Task: estimate the r²SCAN result for substitutional platinum on the silicon site (PtSi) in magnesium metasilicate post-perovskite (sublattice concentration 1/6).
Answer: computed width of the largest electronic gap close to EF 2.815 eV and computed energy gap between occupied and unoccupied states 2.815 eV
Measurements on undoped MgSiO3 (enstatite, Pbca) find a band gap of 8.8 eV (300 K, normal-incidence specular reflectance).

Q: What does M05-2X give for a neutral native oxygen interstitial (O(i)) in ScSi2TaO8 (I-4, no. 82) (24-atom host supercell)?
A: The computed width of the largest electronic gap close to EF is 8.469 eV and the computed energy gap between occupied and unoccupied states is 8.469 eV.

Q: What does HSE give for ferric arsenate (Pmn21, no. 31) (remark: not the ground state)?
A: The computed width of the largest electronic gap close to EF is 3.033 eV, the computed energy gap between occupied and unoccupied states is 3.033 eV and the maximum local spin moment is 4.260 μB.
When FeAsO4 (P21/c) is measured, the ordered moment is 4.01 μB (for Fe, 4.2 K, time-of-flight neutron powder diffraction).

Q: What does GGA-PBEsol give for substitutional silver on the aluminum site (AgAl) (site 1 of 2) in rhombohedral aluminum carbide (sublattice concentration 1/16) (remark: doubtful: the moment doesn't fit the electron count, so bands are partly filled on this k-mesh)?
A: The computed width of the largest electronic gap close to EF is 0.345 eV and the computed energy gap between occupied and unoccupied states is 0.000 eV.
As measured, undoped Al4C3 (R-3m) has a band gap of 3.0 eV (approximate value).

Q: What does r²SCAN give for substitutional zinc on the aluminum site (ZnAl) (site 2 of 3) in GaAl5Sb6 (Pmm2, no. 25) (sublattice concentration 1/10)?
A: The computed width of the largest electronic gap close to EF is 1.099 eV and the computed energy gap between occupied and unoccupied states is 0.000 eV.

Q: What does GGA-PBEsol give for Cu substituting for Ag in AgBC4N4 (P-43m) (1 in 4)?
A: The computed width of the largest electronic gap close to EF is 3.462 eV and the computed energy gap between occupied and unoccupied states is 3.462 eV.

Q: What does CAM-B3LYP give for Sr7H12Br2 (P-6)?
A: The computed width of the largest electronic gap close to EF is 8.121 eV and the computed energy gap between occupied and unoccupied states is 8.121 eV.

Q: What does ωB97X give for WMo2S5Te (P3m1, no. 156)?
A: The computed width of the largest electronic gap close to EF is 3.999 eV and the computed energy gap between occupied and unoccupied states is 3.999 eV.

Task: estimate the r2SCAN0 result for MoO3 (Pnna).
Answer: computed width of the largest electronic gap close to EF 4.101 eV and computed energy gap between occupied and unoccupied states 4.101 eV
In the lab, MoO3 (Pnma) shows a band gap of 2.9 eV (crystalline).

Q: What does BLYP give for thortveitite-type indium germanate?
A: The computed width of the largest electronic gap close to EF is 1.992 eV and the computed energy gap between occupied and unoccupied states is 1.992 eV.
As measured, it has a band gap of 4.43 eV.

Task: estimate the HSE result for neutral lithium at an interstitial site (Li(i)) in CsGeO6I (P312, no. 149) (27-atom host supercell).
Answer: computed width of the largest electronic gap close to EF 2.839 eV, computed energy gap between occupied and unoccupied states 1.090 eV, total spin magnetic moment of the cell 1 μB and maximum local spin moment 0.136 μB

Task: estimate the HSE12 result for substitutional iridium on the silicon site (IrSi) in chalcopyrite zinc silicon arsenide (sublattice concentration 1/8) (remark: doubtful).
Answer: computed width of the largest electronic gap close to EF 0.482 eV, total spin magnetic moment of the cell 1 μB and maximum local spin moment 0.429 μB
Experimentally, undoped ZnSiAs2 (I-42d) has a band gap of 1.74 eV.

Q: What does HSE give for substitutional tin on the indium site (SnIn) in InAl2NP2 (Imm2, no. 44) (sublattice concentration 1/5) (remark: doubtful: the moment doesn't fit the electron count, so bands are partly filled on this k-mesh)?
A: The computed width of the largest electronic gap close to EF is 0.760 eV, the computed energy gap between occupied and unoccupied states is 0.000 eV, the total spin magnetic moment of the cell is 0.750 μB and the maximum local spin moment is 0.103 μB.

Task: estimate the SCAN0 result for substitutional sodium on the gallium site (NaGa) (site 1 of 2) in α′-gallium(III) sulfide (Cc, no. 9) (6.25% Na-doped).
Answer: computed width of the largest electronic gap close to EF 3.014 eV and computed energy gap between occupied and unoccupied states 3.014 eV
As measured, undoped Ga2S3 (Cc) has a band gap of 2.8 eV.

Task: estimate the mBEEF result for Pb substituting for Ga in RuGa2 (Fddd) (1 in 32).
Answer: computed width of the largest electronic gap close to EF 0.208 eV and computed energy gap between occupied and unoccupied states 0.000 eV
As measured, undoped RuGa2 (Fddd) has a band gap of 0.42 eV (thermal gap).

Task: estimate the HSE result for a neutral oxygen vacancy defect (VO) in CdCoC2O6 (R-3, no. 148) (40-atom host supercell).
Answer: computed width of the largest electronic gap close to EF 3.846 eV, computed energy gap between occupied and unoccupied states 3.846 eV, total spin magnetic moment of the cell 12 μB and maximum local spin moment 2.727 μB